crystal  symmetry  system  theory  remark  result  observed
orthorhombic ordered Mg0.5Zn0.5O  Pmc2_1  -  GW (G₀W₀@PBEsol)  -  calculated band gap 3.65 eV  Mg0.5Zn0.5O (alloy, P63mc): band gap 4.5 eV (film)
cubic MgO  Fm-3m  (001)-oriented surface, 6.3 Å thin film  PBE0@PBE  -  calculated smallest direct gap 5.768 eV  bulk MgO (Fm-3m): band gap 7.8 eV (direct)
Hf2Ti2CN3  R-3m  (11-20) surface, 6.3 Å film  optB88-vdW  -  work function 3.73 eV  -
β-Ge3N4  -  (0001)-oriented surface, 4.7 Å thin film  GGA-PBE  -  mean distance to the nearest neighbour 1.816 Å; distance between the film's outermost nuclei 3.852 Å; shortest distance between two atoms 1.762 Å  -
rhombohedral Na3AgTa2Sb2O12  R3  -  GGA-PBEsol  -  calculated band gap 1.84 eV  -
monoclinic ZrO2  -  (010)-oriented surface, 10.5 Å thin film  GGA-PBE  -  electron affinity 1.66 eV  ZrO2 (phase not stated): electron affinity 2.07 eV
WTiO4  Imm2  (100) surface, 6.0 Å film  GGA-PBEsol  -  electron affinity 3.96 eV  -
cubic ordered In0.5Ga0.5  Pm-3m  -  GGA-PBEsol  -  density of states within about 0.2 eV of the Fermi level 0.408 states/eV per atom; mean Fermi velocity 14.41 10⁵ m/s  -
trigonal Ti2VCN2  P3m1  (11-20)-oriented surface, 4.4 Å thin film  LDA  -  work function 4.06 eV  -
monoclinic ordered Ge0.5Si0.5O2  P2_1  -  GGA-PBE  -  formation energy -2.16 eV per atom  -
gamma-TaNO  -  (110)-oriented surface, 7.4 Å thin film  LDA  -  ionization potential 6.65 eV  -
trigonal Hf2ZrC3  P-3m1  neutral carbon self-interstitial, 24-atom simulation cell, with respect to the elemental phases  SevenNet-l3i5 (machine-learned potential)  -  formation energy 3.40 eV  -
CaPd2Ge2  I4/mmm  As substituting for Ge, 1 in 10  LDA  -  density of states within about 0.4 eV of the Fermi level 0.515 states/eV per atom  -
rhombohedral Bi2Se3  R-3m  isolated sheet, thickness 1 layer  HSE06@PBE  -  electron affinity 4.82 eV  -
Mo2ReS5Se  Cm  sheet, 1 layer  optB88-vdW  doubtful  work function 4.46 eV  -
WP2  C2/m  (100) surface, 14.8 Å film  GGA-PBEsol  -  surface energy 1.80 J/m²  -
TiVGe2Si2  F222  (110) surface, 4.1 Å film  PET-MAD-S 1.6 (machine-learned potential)  -  surface energy 1.30 J/m²  -
rhombohedral RuCoSi2Sb2  R3m  -  r²SCAN  -  density of states within about 0.4 eV of the Fermi level 0.332 states/eV per atom  -
CaF2-type CoSi2  -  (111)-oriented surface, 18.6 Å thin film  LDA  -  density of states within about 0.2 eV of the Fermi level 0.494 states/eV per atom  -
monoclinic ordered Hf2Zr0.5Ti0.5N2  Pm  -  PET-MAD-S 1.6 (machine-learned potential)  -  bulk modulus 178 GPa  -
orthorhombic SrHfTe6  Amm2  isolated sheet, thickness 1 layer  r2SCAN+D3(BJ)-ATM  -  density of states within about 0.2 eV of the Fermi level 0.339 states/eV per atom  -
monoclinic Sc4AlInN6  C2/m  (010)-oriented surface, 9.4 Å thin film  GGA-PBEsol  -  electron affinity 2.63 eV  -
monoclinic ordered PbSnS1.5Se1.5  C2/m  -  PBE+D3(BJ)  -  formation energy -0.39 eV per atom  -
Hf2MoSiC4  P3m1  N substituting for C (next to 1 Hf and 3 Mo), 1 in 16  PET-MAD-S 1.6 (machine-learned potential)  -  substitution energy -1.61 eV  -
Ni2AgSn  Fm-3m  (110) surface, 4.3 Å film  GGA-PBEsol  -  surface energy 1.20 J/m²  -
monoclinic HfSnGe2O8  C2  neutral hafnium antisite on the germanium site (site 1 of 2), 24-atom simulation cell, with respect to the elemental phases  r²SCAN  doubtful  formation energy -5.55 eV  -
tetragonal Co2FeAl  P4/mmm  (110)-oriented surface, 8.1 Å thin film  GGA-PBEsol  -  net magnetic moment 1.25 μB per atom  -
tetragonal Hf3Ge2  P4/mbm  (100)-oriented surface, 3.5 Å thin film  rev-vdW-DF2  doubtful: it includes the strain energy of another functional's geometry  surface energy 2.35 J/m²  -
monoclinic ordered In0.25Al0.25Ga0.5As0.75Sb0.25  Cm  -  MACE-MPA-0 (machine-learned potential)  -  longitudinal speed of sound in a polycrystal 4.314 km/s; transverse speed of sound in a polycrystal 2.326 km/s; elastic Debye temperature 259.3 K  -
rhombohedral PdCoOS  R3m  nitrogen dopant on an oxygen site, 1 out of 7  GGA-PBEsol  -  substitution energy 2.66 eV  -
HfW2CrN2  P4mm  (110) surface, 6.4 Å film  LDA  doubtful  density of states within about 0.2 eV of the Fermi level 0.601 states/eV per atom  -
BN  -  neutral nitrogen vacancy in a sheet, +1.6% in-plane biaxial strain, 32-atom supercell  PBE0@PBE  -  electron affinity 1.73 eV  -